Computed values

Ge4 S1 Se3 [Pm], +1% uniaxial strain along [100] by PBEsol0 => calculated band gap E_g 2.11 eV [lab value: GeS0.25Se0.75 (alloy, Pnma): band gap = 1.27 eV (nanostructure, diffuse reflectance)]
Cr3Te4 [C2/m], spins ferromagnetic by PBEsol => ΔE_f -0.10 eV atom⁻¹
TaMo3S8 [Imm2], +0.5% uniaxial strain along [010] by GFN1-xTB (tight binding) => density of states N(E) averaged over approximately E_F ± 0.4 eV 0.320 states/eV per atom
Cd1 Mg4 S5 [R3m], on the lattice of Mg4CdSe5 by PBE => average nearest-neighbor distance ⟨d_NN⟩ 2.597 Å, mean distance between the sulfur site and the 4 closest atoms 2.613 Å
Co1 Rh7 Ru6 [P3m1], +2% biaxial strain in the (0001) plane, other dimensions held by MACE-MPA-0 (machine-learned potential) => energy difference ΔE with respect to the unstrained lattice 24.41 meV per atom, average in-plane stress (σ_xx + σ_yy)/2 (tensile > 0) 13.28 GPa
Hf3 N6 Ti1 Zr2 [C2/m], +3.6% uniaxial strain along [001] by PBE => density of states N(E) averaged over approximately E_F ± 0.4 eV 0.326 states/eV per atom
ScBN2 [Cm], +1% biaxial strain in the (001) plane by CHGNet 0.3.0 (machine-learned potential) => average volume per atom 9.9 Å^3/atom
Sr2FeTaO6 [P4/mmm], +0.5% uniaxial strain along [100] by r2SCAN => cell length c 8.088 Å, mass density 6.621 g/cm3, average nearest-neighbor distance ⟨d_NN⟩ 2.109 Å, shortest O–neighbor distance in the first coordination shell 1.955 Å, longest O bond length in the first coordination shell 2.089 Å, average lateral strain -0.120 %
CoRh [Cmcm] by PBEsol (remark: not the ground state) => polycrystalline Poisson's ratio ν (Hill average) 0.307, polycrystalline longitudinal sound velocity 5.792 km s⁻¹, isotropic aggregate V_S 3.059 km s⁻¹, θ_D from elastic constants 442.6 K
Ge1 Si1 [Iba2], +2.4% biaxial strain in the (001) plane by Tersoff (force field) => energy difference ΔE with respect to the unstrained lattice 9.739 meV per atom, average in-plane stress (σ_xx + σ_yy)/2 (tensile > 0) 3.271 GPa
B2 CsBr by PET-MAD-S 1.6 (machine-learned potential) => average volume per atom 40.4 Å^3/atom
h-BN [P63/mmc] by rev-vdW-DF2 => electron band mass 0.52 m0
Al1 Ga2 In1 O6 [R3], -1% uniaxial strain along [0001] by mBJ => calculated band gap E_g 4.39 eV
Al1 Ba1 Ga1 [P-6m2] by vdW-DF2 => stiffness matrix element C13 13.51 GPa, stiffness matrix element C33 57.97 GPa, stiffness matrix element C44 19.13 GPa, polycrystalline Poisson's ratio ν (Hill average) 0.212, polycrystalline longitudinal sound velocity 3.917 km s⁻¹, isotropic aggregate V_S 2.367 km s⁻¹
Al1 As2 Ga1 [P3m1], +1% biaxial strain in the (0001) plane by PBEsol => ε_zz (z normal to the (0001) plane) -0.447 %
O5 Ta1 V1 [Cmcm], at 6 GPa by r2SCAN => calculated direct band gap 1.586 eV
Ga2 Sr1 [P6/mmm], +1.6% uniaxial strain along [1-100] by PET-OMAD-S (machine-learned potential) => average volume per atom 25.2 Å^3/atom
Co1 Fe2 Pd1 [P2/m] by PET-OMat-S (machine-learned potential) => ΔE_f 0.06 eV atom⁻¹
Cs2 Cu1 I6 In1 [Fm-3m], at 4 GPa by HSE06 => calculated band gap E_g 0.00 eV
Hf2ZrTiO8 [Pmm2] by PBE => lattice parameter along the a axis 3.558 Å, unit-cell edge length b 3.565 Å, cell length c 10.47 Å, mass density 7.799 g/cm3, average nearest-neighbor distance ⟨d_NN⟩ 2.034 Å
Hg1 Mg2 Se1 Te2 [P3m1] by PBE+D3(BJ) (remark: doubtful: it includes the strain energy of another functional's geometry) => ΔE_f -0.64 eV atom⁻¹
Ge1 Si3 Ti3 V1 [Pm] by LDA => average volume per atom 14.1 Å^3/atom
gamma-P3N5 [Imm2], -3.6% uniaxial strain along [001] by PET-MAD-S 1.6 (machine-learned potential) => average volume per atom 9.1 Å^3/atom [lab value: unstrained P3N5 (Imm2): volume = 9.25 Å³/atom (diffraction)]
olivine NaMnPO4 [Pnma] by PBE+U => lattice parameter along the a axis 10.67 Å, unit-cell edge length b 6.416 Å, cell length c 5.049 Å [lab value: a = 10.528, b = 6.321, c = 4.985 Å (on the paper's own axes)]
Al2 In1 P3 [Pmm2] by HSE06@PBE => calculated band gap E_g 2.23 eV
Mo1 Pt1 Se4 [P2/m] by PBE (remark: doubtful: it includes the strain energy of another functional's geometry) => ΔE_f -0.25 eV atom⁻¹
WPt [P4/mmm], -4.5% uniaxial strain along [110] by EAM (force field) => average volume per atom 16.7 Å^3/atom
As1 Ga1 In1 N1 [P3m1] by PET-MAD-S 1.6 (machine-learned potential) => VRH shear modulus G 21.25 GPa, polycrystalline Young's modulus (Hill) 58.45 GPa, stiffness matrix element C11 84.28 GPa, stiffness matrix element C12 60.80 GPa, stiffness matrix element C13 71.48 GPa, stiffness matrix element C33 179.6 GPa
Sn3SSe2 [P-3m1] by PBE => average volume per atom 26.7 Å^3/atom
Mg1 O4 S1 [Cmcm], +0.8% uniaxial strain along [010] by PBEsol => longest O bond length in the first coordination shell 1.507 Å, average lateral strain -0.145 %
Pb2 S3 Sn1 [I4/mmm], +1.5% uniaxial strain along [001] by PBE (remark: doubtful: the gap is so narrow that the bands may be crossed or inverted) => calculated direct band gap 0.098 eV
Ni by PBEsol => density of states N(E) averaged over approximately E_F ± 0.2 eV 1.648 states/eV per atom, mean carrier speed at the Fermi energy 2.845 10⁵ m/s, spin polarization P close to the Fermi level -79.27 %, VRH shear modulus G 105.9 GPa, polycrystalline Young's modulus (Hill) 275.1 GPa, stiffness matrix element C11 313.4 GPa [lab value: shear modulus = 85.8 GPa, Young's modulus = 207 GPa (bulk), C11 = 248.1 GPa (single crystal, 300 K)]